B4PN3 [P-43m, No. 215]
functional: DFT-PBEsol
mean electron mass: 0.35 electron masses

MnCoP [Pnma, No. 62]
functional: MACE-MPA-0 (machine-learned potential)
energy of formation: -0.67 eV per atom

Nb4CN [P21/m, No. 11]
functional: PET-OMAD-S (machine-learned potential)
remark: without LO-TO splitting
top optical phonon: 658 cm⁻¹

NiIn4(110) surface [Ccce, No. 68], film thickness 8.3 Å
functional: DFT-PBE
density of states within about 0.2 eV of the Fermi level: 0.567 states/eV per atom

NiGaS2Br2, sheet
functional: DFT (r2SCAN)
lattice constant a: 3.448 Å
lattice constant b: 4.899 Å
mean distance to the nearest neighbour: 2.366 Å
height between the outermost atoms: 5.391 Å
mean distance from Br to its 2 nearest neighbours: 2.478 Å

NbW3Te6S2, sheet
functional: DFT (LDA)
density of states within about 0.4 eV of the Fermi level: 0.454 states/eV per atom

Si2N2O [Cmc21], (110) surface, 14.1 Å film
functional: DFT-PBEsol
electron affinity: 3.01 eV

InGa5Al4Sb10 [Pm]
functional: r²SCAN+D3(BJ)
remark: doubtful: it includes the strain energy of another functional's geometry
energy of mixing from Ga3Al2Sb5 and In3Al2Sb5 in the Cm structure: 4.393 meV/atom

SnSi2(100) surface [I41/amd, No. 141], 4.1 Å layer with hydrogen surface passivation
functional: DFT-PBEsol
calculated band gap: 1.23 eV

RuIrSi4(11-20) surface [R-3m, No. 166], film thickness 4.0 Å
functional: PET-OMat-S (machine-learned potential)
surface energy: 1.24 J/m²

Janus PtSSe [P3m1, No. 156], sheet, 3L
functional: DFT (LDA)
remark: doubtful
work function: 5.80 eV

HfWN [P31m, No. 157], neutral vacancy on the N sublattice (site 1 of 2), 27-atom cell, μ_i = μ_i(pure element)
functional: rev-vdW-DF2
remark: doubtful: it includes the strain energy of another functional's geometry
defect formation energy: 3.42 eV

alpha-tin monosulfide, +2.4% biaxial strain in the (100) plane
functional: rVV10
lattice constant a: 11.33 Å
lattice constant b: 4.162 Å
lattice constant c: 4.541 Å
observed: SnS (Pnma): a = 11.188, b = 3.977, c = 4.318 Å (295 K, powder XRD, on the paper's own axes)

HfWN2(11-20) surface [P-6m2, No. 187], film thickness 5.9 Å
functional: DFT-PBEsol
density of states within about 0.2 eV of the Fermi level: 0.669 states/eV per atom

CdZn3O4(010) surface [Cm, No. 8], film thickness 8.3 Å
functional: DFT-PBE
remark: doubtful: it includes the strain energy of another functional's geometry
surface energy: 0.95 J/m²

B2NP [P3m1, No. 156], neutral vacancy on the P sublattice, simulation box of 36 atoms
functional: DFT (r2SCAN)
remark: doubtful
largest spin moment on one atom: 0.377 μB

Cd2Hg3ZnTe6 [P3m1]
functional: DFT (r2SCAN)
lattice constant a: 4.591 Å
lattice constant c: 22.53 Å

ScTaO4 (scandium tantalate) [Cmmm, No. 65], W dopant on a Ta site, biaxial ε_∥ = -3% on (100) ≡ {110}_tet, doping level 1/4
functional: DFT-PBEsol
lattice constant a: 6.646 Å
lattice constant b: 6.723 Å
lattice constant c: 3.019 Å
mean distance from the doped site to its 6 nearest neighbours: 1.953 Å
change in volume per atom: -0.160 %

rutile magnesium fluoride [P42/mnm, No. 136], neutral vacancy on the Mg sublattice, simulation box of 24 atoms
functional: LDA (VWN)
remark: doubtful
calculated widest gap near the Fermi level: 7.073 eV
observed: undoped MgF2 (P42/mnm): optical gap 11.8 eV (single crystal)

baddeleyite-type TaNO, neutral vacancy on the O sublattice, simulation box of 24 atoms
functional: PBE+rVV10L
calculated widest gap near the Fermi level: 1.303 eV
calculated gap between filled and empty levels: 0.000 eV
observed: undoped TaNO (P21/c): band gap 2.5 eV

SnSi3(11-20) surface [R3m, No. 160], 6.0 Å layer with hydrogen surface passivation
functional: HSE06@PBE
calculated smallest direct gap: 2.077 eV

NbTiS4 [P-6m2, No. 187], neutral Ti-on-Nb antisite, 24-atom cell, μ_i = μ_i(pure element)
functional: SCAN
remark: doubtful: it includes the strain energy of another functional's geometry
defect formation energy: -0.42 eV

Mg2SnS3 [Immm, No. 71]
functional: DFT (r2SCAN)
transverse speed of sound in a polycrystal: 3.285 km/s
elastic Debye temperature: 398.9 K

Cd3HgTe4 [R3m, No. 160], Se dopant on a Te site (site 1 of 4), 1-in-16 replacement
functional: DFT-PBE
substitution energy: -0.23 eV

GeSiO4(100) surface [P-421m, No. 113], film thickness 6.5 Å
functional: DFT-PBEsol
remark: doubtful: it includes the strain energy of another functional's geometry
surface energy: 1.24 J/m²

TiRuGe [P4/nmm, No. 129], Zn dopant on a Ge site, 1-in-8 replacement
functional: PET-OMAD-S (machine-learned potential)
substitution energy: 1.48 eV

Al3BP4(010) surface [Cm, No. 8], film thickness 5.6 Å
functional: DFT-PBE
electron affinity: 4.78 eV

scheelite hafnium germanate(001) surface, film thickness 10.6 Å
functional: DFT-PBEsol
electron affinity: 4.20 eV

NaAgO [I4/mmm], (110) surface, 19.9 Å film
functional: PBE+D3
ionization potential: 3.80 eV

BaSrHfZrO6 [Pmmm, No. 47]
functional: hybrid DFT (HSE06)
remark: doubtful: it includes the strain energy of another functional's geometry
energy of mixing from Ba2HfZrO6 and Sr2HfZrO6 in the P4/mmm structure: 1.429 meV/atom

WMoP2Cl2 [P3m1, No. 156], Te dopant on a Cl site (next to 3 Mo), 1-in-8 replacement
functional: PBE+D3(BJ)
substitution energy: 1.29 eV

Cd2SeS [P-4m2, No. 115], neutral vacancy on the Se sublattice (site 2 of 2), 24-atom cell, μ_i = μ_i(pure element)
functional: MS2
remark: doubtful: it includes the strain energy of another functional's geometry
defect formation energy: 2.39 eV